{"formula": "VSe2 (vanadium diselenide)", "sg": "P-3m1", "case": "free-standing 2D crystal, 1 layer thick", "xc": "optB88-vdW", "WF [eV]": 5.2, "measured": "VSe2 (P-3m1): work function 5 eV (film, 1 layer, 300 K, synchrotron photoemission)"}
{"formula": "WPt2", "sg": "Immm", "case": "Nb substituting for W, 1 in 9", "xc": "r2SCAN", "substitution energy E_sub [eV]": -1.4}
{"formula": "Ga2NP", "sg": "P3m1", "case": "neutral Ga vacancy (next to 4 N), 32-atom cell", "xc": "LDA", "remark": "doubtful: the moment doesn't fit the electron count, so bands are partly filled on this k-mesh", "calculated energy of the lowest unoccupied state relative to the highest occupied state [eV]": 0.000}
{"formula": "ordered GeS0.5Se0.5", "sg": "P2_1/m", "case": "free-standing 2D crystal, 4L", "xc": "LDA", "VBM depth below vacuum [eV]": 4.7, "measured": "GeS0.5Se0.5 (alloy, Pnma): ionisation energy 5.6 eV (XPS)"}
{"formula": "In2Ga2SSe3", "sg": "P3m1", "case": "Pb substituting for Ga (next to 1 In and 3 Se), under +1% of biaxial strain in the (0001) plane (on the ordered crystal's own axes), 1 in 8", "xc": "PBE+D3(BJ)", "remark": "doubtful: the moment doesn't fit the electron count, so bands are partly filled on this k-mesh", "net magnetic moment of the simulation cell (spin only) [μ_B]": 0.556, "highest spin magnetic moment among all atomic sites [μ_B]": 0.053}
{"formula": "delta-AuSn", "sg": "P63/mmc", "case": "(10-10) surface, 18.8 Å film", "xc": "PBE", "calculated VBM–CBM gap [eV]": 0.0, "measured": "bulk AuSn (B8_1, P63/mmc): band gap 0 eV (a metal, no gap)"}
{"formula": "C49-titanium disilicide", "case": "(0 0 1) surface, 3.6 Å slab", "xc": "LDA", "WF [eV]": 4.5, "measured": "TiSi2 (Fddd): work function 4 eV (approximate mid-value of reported values)"}
{"formula": "fcc scandium", "case": "(1 1 1) surface, 8.1 Å slab", "xc": "PBEsol", "remark": "doubtful: it includes the strain energy of another functional's geometry", "surface formation energy [J m-2]": 1.3}